First-principles data

DFT-PBE predicts that ZrNb3CN3 (space group Pm, #6) (biaxially strained by -1.2% in the (001) plane) has an average DOS within approximately ±0.2 eV of the Fermi level of 0.348 states/eV per atom. DFT-PBE predicts that Ga2Zr3 (space group P4/mbm, #127) (biaxially strained by +1.5% in the (001) plane) has an average DOS within approximately ±0.2 eV of the Fermi level of 1.010 states/eV per atom. DFT-PBE predicts that Pb2TiReO6 (space group Fm-3m) (remark: doubtful) has an average DOS within approximately ±0.2 eV of the Fermi level of 0.441 states/eV per atom. revPBE gives α-VSr2O4 an average DOS within approximately ±0.2 eV of the Fermi level of 0.332 states/eV per atom, a spin polarisation of the electronic states near the Fermi level of 84.00 % and a highest spin magnetic moment among all atomic sites of 0.798 Bohr magnetons. DFT (LDA) predicts that AlB3N2P2 (space group P3m1, #156) has an average DOS within approximately ±0.2 eV of the Fermi level of 0.229 states/eV per atom. optB88-vdW predicts that SnZn4SSe4 (space group C2/m) has an average DOS within approximately ±0.2 eV of the Fermi level of 0.075 states/eV per atom. DFT-PBEsol predicts that Cu2La (space group P6/mmm, #191) has an average DOS within approximately ±0.2 eV of the Fermi level of 0.606 states/eV per atom and a ⟨vF⟩ of 5.443 10⁵ m/s. DFT-PBEsol predicts that beta-manganese dioxide (remark: not the ground state; doubtful) has an average DOS within approximately ±0.2 eV of the Fermi level of 0.210 states/eV per atom and a spin polarisation of the electronic states near the Fermi level of 34.55 %. LAK gives Zr2CN (space group P4/mmm, #123) (keeping the Nb2CN lattice) an average DOS within approximately ±0.2 eV of the Fermi level of 0.204 states/eV per atom. MS2 predicts that ReV2NbZr2 (space group C2/m, #12) has an average DOS within approximately ±0.2 eV of the Fermi level of 1.062 states/eV per atom. WC predicts that PdCoSi2 (space group P21, #4) (biaxially strained by +2% in the (001) plane) has an average DOS within approximately ±0.2 eV of the Fermi level of 0.425 states/eV per atom. DFT-r2SCAN predicts that Al4YCe (space group F-43m, #216) (remark: doubtful) has an average DOS within approximately ±0.2 eV of the Fermi level of 1.107 states/eV per atom. WC gives ZnHgMgTe3 (space group P3m1, #156) an average DOS within approximately ±0.2 eV of the Fermi level of 0.499 states/eV per atom. revPBE gives L12 Pt3Pb (space group Pm-3m) an average DOS within approximately ±0.2 eV of the Fermi level of 0.310 states/eV per atom and a ⟨vF⟩ of 2.901 10⁵ m/s. DFT-PBE predicts that ZnB4Ge (space group Pmmm, #47) has an average DOS within approximately ±0.2 eV of the Fermi level of 0.210 states/eV per atom. RPBE gives a sheet of ZrSnSe4 (-1.2% biaxial strain in its plane) an average DOS within approximately ±0.2 eV of the Fermi level of 0.192 states/eV per atom. PBE+D3(BJ) predicts that VBiS4 (space group P-6m2, #187) (+2.4% [11-20] uniaxial strain, lateral dimensions fixed) has an average DOS within approximately ±0.2 eV of the Fermi level of 0.687 states/eV per atom, a spin polarisation of the electronic states near the Fermi level of -10.32 %, a highest spin magnetic moment among all atomic sites of 0.941 Bohr magnetons, a strain energy per atom of 3.368 meV per atom and an applied uniaxial stress (σ > 0 for tension) of 2.274 GPa. DFT-PBEsol predicts that Cu3Ni2 (space group C2/m, #12) (biaxially strained by -1% in the (001) plane) (remark: doubtful) has an average DOS within approximately ±0.2 eV of the Fermi level of 0.749 states/eV per atom. DFT-r2SCAN predicts that Pt2Ir2GeSi3 (space group Pm, #6) has an average DOS within approximately ±0.2 eV of the Fermi level of 0.136 states/eV per atom. GFN1-xTB (tight binding) gives WNbS4 (space group Cm, #8) (biaxially strained by +2% in the (100) plane, cell otherwise fixed) an average DOS within approximately ±0.2 eV of the Fermi level of 0.833 states/eV per atom, a strain energy per atom of 8.223 meV per atom and a mean in-plane normal stress in the tension-positive convention of 3.360 GPa. DFT-PBEsol predicts that Pb4Pt (space group Ccce, #68) has an average DOS within approximately ±0.2 eV of the Fermi level of 0.398 states/eV per atom. DFT-PBEsol predicts that Pb3GeSi6 (space group R3m) (on the lattice of Sn3GeSi6) has an average DOS within approximately ±0.2 eV of the Fermi level of 0.148 states/eV per atom. WC gives CuCoSbP (space group P3m1, #156) an average DOS within approximately ±0.2 eV of the Fermi level of 0.535 states/eV per atom and a ⟨vF⟩ of 4.966 10⁵ m/s. revPBE gives TiTaSiGe (space group Pmmn) an average DOS within approximately ±0.2 eV of the Fermi level of 0.459 states/eV per atom. DFT-r2SCAN gives ZrRuSi (space group P-62m) an average DOS within approximately ±0.2 eV of the Fermi level of 0.403 states/eV per atom. revTPSS gives B1 zirconium mononitride an average DOS within approximately ±0.2 eV of the Fermi level of 0.333 states/eV per atom, a ⟨vF⟩ of 10.22 10⁵ m/s, a Voigt–Reuss–Hill shear modulus of 154.4 GPa, a VRH-averaged elastic modulus E of 386.9 GPa, a c11 of 575.2 GPa and a c12 of 103.3 GPa. In the lab, it shows a shear modulus of 153 GPa (rock salt, average shear modulus), a Young's modulus of 510 GPa (fcc), a C11 of 471 GPa (295 K, neutron scattering) and a C12 of 88 GPa (295 K, neutron scattering). DFT-PBE gives BiAsSe4 (space group Cm, #8) an average DOS within approximately ±0.2 eV of the Fermi level of 0.547 states/eV per atom. PBE+D3(BJ) predicts that ordered ReS1.5Se0.5 (space group R3m, #160) has an average DOS within approximately ±0.2 eV of the Fermi level of 0.803 states/eV per atom. DFT (LDA) gives bismuth monotelluride (BiTe) (space group R-3m, #166) an average DOS within approximately ±0.2 eV of the Fermi level of 0.636 states/eV per atom. AM05 gives rock-salt niobium(IV) carbide an average DOS within approximately ±0.2 eV of the Fermi level of 0.370 states/eV per atom, a ⟨vF⟩ of 8.043 10⁵ m/s, an unscreened plasma energy averaged over polarisation directions of 7.441 eV and a ⟨ρλ⟩ (orientational average) of 7.224 10⁻¹⁶ Ω m². DFT-PBEsol gives Sn2CGe (space group P3m1, #156) (uniaxial strain ε = -1% along [0001]) an average DOS within approximately ±0.2 eV of the Fermi level of 0.216 states/eV per atom and a ⟨vF⟩ of 3.798 10⁵ m/s. DFT-PBEsol gives NiFeB (space group Ima2, #46) (biaxially strained by +2.4% in the (001) plane) an average DOS within approximately ±0.2 eV of the Fermi level of 0.766 states/eV per atom, a spin polarisation of the electronic states near the Fermi level of -34.02 %, a highest spin magnetic moment among all atomic sites of 1.894 Bohr magnetons and a mean in-plane normal stress in the tension-positive convention of 8.747 GPa.